Calculations on a neutral Si vacancy (V(Si)) in GeSi2O6 (space group C2) (simulation box of 36 atoms) with PBE (remark: doubtful) yield a largest spin moment on one atom of 0.807 μB.
With PBE, we obtain for a slab model of the (001) surface of GdN (approx. thickness 10 Å, Y instead of the outermost Gd) a largest spin moment on one atom of 6.786 μB.
With r2SCAN, we obtain for a neutral Y vacancy (V(Y)) in NaYS2 (space group R-3m) (simulation box of 28 atoms) a largest spin moment on one atom of 0.268 μB.
With PBE, we obtain for MnAlO3 (space group P-1) a largest spin moment on one atom of 3.039 μB.
With PBEsol, we obtain for a N substitutional on O (N(O)) (next to 2 Ti) in Ti3SiO8 (space group P-4m2) (substitution level 1/16) (remark: doubtful) a largest spin moment on one atom of 0.511 μB.
With PBEsol, we obtain for O3-type NaCrO2 (remark: not the ground state) a largest spin moment on one atom of 2.827 μB.
Calculations on Ti12Si12C23As (space group P3m1) with LDA (remark: doubtful) yield a largest spin moment on one atom of 0.000 μB.
Calculations on CdFeBr4 (space group C2/m) with HSE06 yield a largest spin moment on one atom of 3.670 μB.
Calculations on a neutral Ta-on-Li antisite in ferroelectric LiTaO3 (space group R3c) (40-atom cell) with PBEsol (remark: doubtful) yield a largest spin moment on one atom of 0.677 μB.
With PBE, we obtain for monoclinic KCrF3 a largest spin moment on one atom of 3.476 μB. Experimentally, KCrF3 (C2/m) has an ordered moment of 3.34 μB (monoclinic perovskite (I112/m), for Cr, 10 K, neutron powder diffraction).
Calculations on a neutral Ba vacancy (V(Ba)) (9-fold site) in orthorhombic BaSi2 (simulation box of 24 atoms) with WC yield a largest spin moment on one atom of 0.013 μB.
Calculations on MnHg2S3 (space group I-4m2) with r2SCAN yield a largest spin moment on one atom of 4.029 μB.